Computed values

spinel GaV2O4; DFT (r2SCAN); formation energy -2.42 eV per atom
Co3 Ge2 in No. 166; DFT (r2SCAN); formation energy -0.03 eV per atom
rhombohedral BiFeO3; hybrid DFT (HSE06); calculated band gap 3.45 eV
Sc7Zr2N6 in P-31m, (10-13) surface; r²SCAN+rVV10; surface energy 2.46 J/m²
β-Si3N4 in P63/m; hybrid DFT (HSE06); calculated band gap 5.78 eV; vs measured: Si3N4 (amorphous): band gap = 5.0 eV (298 K)
C2 Ca1 Na2 O6 in No. 81; DFT (r2SCAN); volume 13.7 Å³ per atom; vs measured: C2 Ca1 Na2 O6 (Pbca): volume = 12.20 Å³/atom (296 K, diffraction)
Pb(CO3)2 in Pa-3; DFT (r2SCAN); volume 12.6 Å³ per atom
As1 Cu1 In2 S2 in No. 119; DFT (r2SCAN); density 5.08 g/cm³; energy above competing phases 34 meV/atom; cohesive energy 3.43 eV/atom
Al1 Fe1 Li2 O4 in No. 7; r²SCAN+U; largest atomic moment 3.80 μB; magnetisation 0.00 T; lead of parallel spins over the best other order -2 meV per magnetic atom
Al1 Cs1 Te2 in No. 15; the study of doping limits (r²SCAN+rVV10, against HSE06's band edges); p-type doping limit above the valence-band top -0.52 eV; n-type doping limit below the conduction-band bottom 0.38 eV
(0001) Mg1 Ni1 O3 surface in No. 148, atoms: as cut; r²SCAN+rVV10; semilocal ionisation energy 2.86 eV; semilocal electron affinity 1.23 eV
Hf1 O3 Tl2 in No. 62; DFT (r2SCAN); density 8.04 g/cm³; energy above competing phases 58 meV/atom; cohesive energy 5.36 eV/atom
Bi2 O6 Sr1 in No. 162; r²SCAN+rVV10; density 7.03 g/cm³; energy above competing phases 34 meV/atom; cohesive energy 4.23 eV/atom
FePt2 in I4/mmm; DFT (r2SCAN); volume 14.4 Å³ per atom
LiMgBeInTe4 in I-4; the study of doping limits (r²SCAN+rVV10, against HSE06's band edges); p-type doping limit above the valence-band top 0.75 eV; n-type doping limit below the conduction-band bottom 0.93 eV; lower doping limit 0.75 eV
(001) Al1 Au1 surface in No. 14; DFT (r2SCAN); surface energy 0.36 J/m²
Rh4 Sb1 Sc3 Te3 Ti1 in No. 215; r²SCAN+rVV10; density 7.60 g/cm³; energy above competing phases 10 meV/atom; cohesive energy 5.39 eV/atom
Y3Hf2N5 in R-3m; DFT (r2SCAN); shear modulus 155 GPa; Young's modulus 375 GPa
(0001) Si1 Te3 Y1 surface in No. 148; r²SCAN+D4; ionization energy 5.95 eV
N4 Sc1 Zr3 in No. 221, V_N×; DFT (r2SCAN); change of the net moment by a vacancy 0.00 μB
(011) Al1 Ba1 La1 O6 Ti1 surface in No. 47; DFT (r2SCAN); surface energy 1.33 J/m²
Al2 Os1 in No. 180; DFT (r2SCAN); formation energy -0.61 eV per atom
O7 Pb3 Ti2 in No. 25; r²SCAN+rVV10; magnetic moment 0.00 μB per atom
Cu4 Mn1 O2 in No. 148; DFT (r2SCAN); formation energy -0.76 eV per atom